Simulation summary

Mn2NiZn (space group P4/mmm), (110) surface, 4.1 Å film by GGA-PBE => magnetic moment 2.06 μB/atom
ordered In0.25Ga0.75Se0.5S0.5 (space group P3m1, No. 156), Pb substituting for In (Pb_In), 1-in-4 replacement by LDA (remark: doubtful: the moment doesn't fit the electron count, so bands are partly filled on this k-mesh) => total magnetic moment per cell 0.687 μ_B, largest single-site spin moment (m_max) 0.210 μ_B
ZrPtSi (space group Pnma, No. 62), (010) face, thickness t = 7.8 Å by AM05 (remark: doubtful: it includes the strain energy of another functional's geometry) => surface energy 2.63 J m-2
Ga6P5As (space group P3m1, No. 156), neutral Ga antisite on the P site (Ga_P) (site 3 of 5), pure-element reservoirs, 36-atom supercell by GGA-PBEsol (remark: doubtful) => ΔEf 2.45 eV
In2GaAs3 (space group P3m1, No. 156), (11-20) face, thickness t = 6.4 Å by LDA => surface energy 0.68 J m-2
AsI3 (arsenic(III) iodide), two-dimensional crystal by HSE => calculated largest gap near EF 2.887 eV, calculated energy gap between occupied and unoccupied states 2.887 eV
YAlO3 (yttrium orthoaluminate) (space group R-3c, No. 167) by WC => calculated electronic band gap 5.00 eV
BeZnSe2 (space group I-42d, No. 122), In substituting for Zn (In_Zn), 1-in-8 replacement by RPBE => calculated largest gap near EF 1.734 eV, calculated energy gap between occupied and unoccupied states 0.000 eV
EuSrO2 (space group P4/mmm), (110) surface, 7.7 Å film by GGA-PBE => calculated electronic band gap 0.00 eV
ordered Si0.5Ge0.5 (space group Pmma, No. 51), (100) face, 9.9-Å-thick slab passivated with hydrogen by HSE06@PBE => calculated electronic band gap 1.69 eV [measured: Si0.5Ge0.5 (alloy, amorphous): optical gap 1.45 eV (film, hydrogenated a-Si,Ge:H, about 50 at.% Ge, glow discharge, Tauc plot)]
NbSi3C4 (space group R3m, No. 160), neutral missing Si atom (v_Si) (site 1 of 3), pure-element reservoirs, 32-atom supercell by GGA-PBEsol => ΔEf 5.95 eV
Mg2GeZnO4 (space group P2/m, No. 10) by RPBE (remark: doubtful: it includes the strain energy of another functional's geometry) => enthalpy of formation -1.62 eV per atom
Al3PAs2 (space group I-4m2, No. 119) by r²SCAN => cell length a 3.966 angstrom, length of lattice vector c 16.82 angstrom
WRuN (space group P4/nmm, No. 129), neutral missing W atom (v_W), cell size N_atoms = 24 by r²SCAN => average outward breathing displacement of the defect's nearest neighbours -0.034 angstrom, largest displacement of a host atom 0.817 angstrom
TiZrGe2Si2 (space group F222) by r²SCAN => cell length a 5.049 angstrom, lattice parameter b 8.673 angstrom, length of lattice vector c 8.873 angstrom, crystallographic density Dx 5.821 g/cc, mean nearest-neighbor separation 2.637 angstrom, average bond length from Zr to its 10 closest atoms 2.813 angstrom
ZrSnSe4 (space group P2/m, No. 10) by LDA => average volume per atom 24.4 Å3/atom
ordered Sn0.25Si0.25Ge0.5 (space group R3m, No. 160), (11-20) face, 4.1-Å-thick slab passivated with hydrogen by PBE+D3(BJ) => electron affinity 2.88 eV
BiSbTe3 (space group P2_1/m, No. 11), two-dimensional crystal, 2-layer-thick film by LDA => cleaving energy 0.29 J m-2
MoB2 (molybdenum diboride) (space group P6_3/mmc, No. 194) by GGA-PBEsol => enthalpy of formation -0.37 eV per atom [measured: MoB2 (hexagonal, P6/mmm): formation enthalpy -96.2 kJ/mol, or -0.332 eV/atom (298 K)]
SbPO4 (space group P21/m), sheet, 2 layers by r2SCAN+D3(BJ) => cleaving energy 0.57 J m-2
phenacite-type germanium(IV) nitride, (0001) face, thickness t = 6.2 Å by PET-OMat-S+D3(BJ) (machine-learned potential) => surface energy 2.18 J m-2
CoNi2 (space group P-3m1, No. 164), (0001) face, thickness t = 18.0 Å by vdW-DF (remark: doubtful: it includes the strain energy of another functional's geometry) => surface energy 1.87 J m-2
orthorhombic tridymite (SiO2) (space group C2221), (110) surface, 4.4 Å film by LDA => calculated minimum direct band gap 5.269 eV [measured: bulk SiO2 (P42/mnm): optical gap 8.75 eV (single crystal, 290 K, optical absorption threshold)]
ZrTa4C5 (space group R-3m), B substituting for C (site 3 of 3), 20% B by GGA-PBE => DOS near EF (about ±0.4 eV) 0.299 states/eV per atom